Computed values

Task: estimate the HISS+SOC result for LaPtNiSn (R3m).
Answer: calculated band gap 0.0 eV

Q: What does LDA give for K2Rb2SSe (P4mm)?
A: The volume is 33 Å³ per atom.

Q: What does r2SCAN give for LiHBrI (Pm)?
A: The energy of formation is -0.9 eV per atom.

Task: estimate the evGW@r2SCAN result for Li4BaAs2 (R-3m).
Answer: calculated band gap 1.5 eV

Q: What does HSE06 give for Zn2Ge (Fm-3m) (cell parameters taken from Zn2Si)?
A: The calculated band gap is 0.0 eV.

Q: What does LDA give for chalcopyrite CuGaS2 (I-42d)?
A: The lowest optical phonon at the zone centre (negative if imaginary) is 88.78 cm⁻¹.

Q: What does optPBE-vdW give for MoRh2Al (I4/mmm)?
A: The net moment is 0.0 μB per atom.

Task: estimate the PBEsol result for Yb4AgPt3Sb4 (P-43m).
Answer: transverse speed of sound in a polycrystal 1.821 km/s and elastic Debye temperature 211.9 K

Q: What does SG4 give for Li2SiSe3 (Imm2) (remark: without LO-TO splitting)?
A: The top optical phonon is 478 cm⁻¹.

Q: What does rigid-ion Morse (force field) give for ordered Sr0.75Ca0.25O (Cmmm)?
A: The lowest optical phonon at the zone centre (negative if imaginary) is 100.6 cm⁻¹.

Task: estimate the r2SCAN+SOC result for Pt2AgAu (P2/m) (+2% biaxial strain in the (001) plane, other dimensions held).
Answer: density of states within about 0.2 eV of the Fermi level 0.507 states/eV per atom, mean Fermi velocity 5.578 10⁵ m/s, energy relative to the unstrained cell 17.43 meV/atom and mean in-plane stress, positive in tension 8.105 GPa

Q: What does SevenNet-l3i5 (machine-learned potential) give for Hf2CS (R3m)?
A: The volume is 15 Å³ per atom.

Task: estimate the r2SCAN+rVV10 result for Ca3SiO5 (C3S) (P-43m).
Answer: energy of formation -3.3 eV per atom
In the lab, Ca3SiO5 (phase not stated) shows a formation enthalpy of -2931 kJ/mol, or -3.375 eV/atom (298 K).

Q: What does SevenNet-0 (machine-learned potential) give for CaNiAg4 (P-6m2)?
A: The shear modulus (Hill average) is 23.09 GPa, the Young's modulus (Hill average) is 62.98 GPa, the elastic constant C11 is 102.4 GPa, the elastic constant C12 is 59.66 GPa, the elastic constant C13 is 58.41 GPa and the elastic constant C33 is 144.2 GPa.

Task: estimate the BEEF-vdW result for CsCl2 (C2/m).
Answer: energy of formation -1.5 eV per atom

Q: What does PBEsol give for La3AgN3 (P4/mmm)?
A: The elastic constant C33 is 259.9 GPa, the elastic constant C44 is 51.43 GPa, the Poisson's ratio (Hill average) is 0.277, the longitudinal speed of sound in a polycrystal is 5.236 km/s, the transverse speed of sound in a polycrystal is 2.906 km/s and the elastic Debye temperature is 367.5 K.

Task: estimate the r2SCAN result for LiCd2GaTe4 (I-42m) (pressure: 1.5 GPa).
Answer: lattice constant a 6.384 Å, lattice constant c 12.32 Å, density 5.370 g/cm³, mean distance to the nearest neighbour 2.674 Å, shortest distance from Te to its first shell of neighbours 2.614 Å and longest distance from Te to its first shell of neighbours 2.801 Å

Task: estimate the r2SCAN result for CaCu2Al3 (P6/mmm).
Answer: resistivity times mean free path, ρλ (along c) 15.00 10⁻¹⁶ Ω m²

Task: estimate the PBEsol result for ScInGa2N4 (R-3m) (+2.4% biaxial strain in the (0001) plane, other dimensions held).
Answer: mean distance to the nearest neighbour 2.212 Å, shortest distance from Sc to its first shell of neighbours 2.236 Å and longest distance from Sc to its first shell of neighbours 2.236 Å

Q: What does DD-r2SCANH give for SrCaNBr (R-3m)?
A: The calculated smallest direct gap is 4.021 eV.

Q: What does HLE16 give for BaBeAsH (P3m1)?
A: The mean electron mass is 0.83 electron masses.

Q: What does BEEF-vdW give for Pd2Pt2Ge (Pm)?
A: The density of states within about 0.4 eV of the Fermi level is 0.601 states/eV per atom and the energy of mixing from Pd4Ge and Pt4Ge in the Cmmm structure is -12.60 meV/atom.

Task: estimate the r2SCAN result for Bi3SbSi2O10 (P1).
Answer: volume 14 Å³ per atom

Q: What does optB88-vdW give for CrNiAuPd (Pmmm)?
A: The net moment is 0.8 μB per atom.

Q: What does r2SCAN+SOC give for NbHfCN (I-4m2)?
A: The energy of formation is -1.3 eV per atom.

Task: estimate the HISS result for Na2RuBr6 (R-3).
Answer: largest spin moment on one atom 1.819 μB

Q: What does r2SCAN give for Ti2NbPd (Fm-3m)?
A: The energy of formation is -0.3 eV per atom.

Task: estimate the PBEsol result for Ta3MoGa2C2 (P3m1).
Answer: resistivity at 300 K 25 μΩ cm

Task: estimate the optPBE-vdW result for MnPt (platinum manganese) (Pmma).
Answer: density of states within about 0.4 eV of the Fermi level 0.596 states/eV per atom and largest spin moment on one atom 3.547 μB
In the lab, MnPt (P4/mmm) shows an ordered moment of 4.3 μB (powder, for Mn, 295 K, neutron diffraction).

Task: estimate the PET-OMAD-S (machine-learned potential) result for ZnAl2Se4 (P-42m).
Answer: volume 23 Å³ per atom
In experiments on ZnAl2Se4 (I-4), the volume is 23.58 Å³/atom (diffraction).

Task: estimate the PBEsol result for Ba2Al3Si (P-6m2) (remark: without LO-TO splitting).
Answer: top optical phonon 363 cm⁻¹

Q: What does HSE06 give for LiInAs (P-3m1)?
A: The calculated smallest direct gap is 0.493 eV and the hole mass (harmonic mean over directions) is 0.112 m_e.